According to DFT-LDA, SiO2 in I4/mmm has a computed minimum direct energy gap of 6.157 eV. Experimentally, SiO2 (P42/mnm) has an optical gap of 8.75 eV (single crystal, 290 K, optical absorption threshold).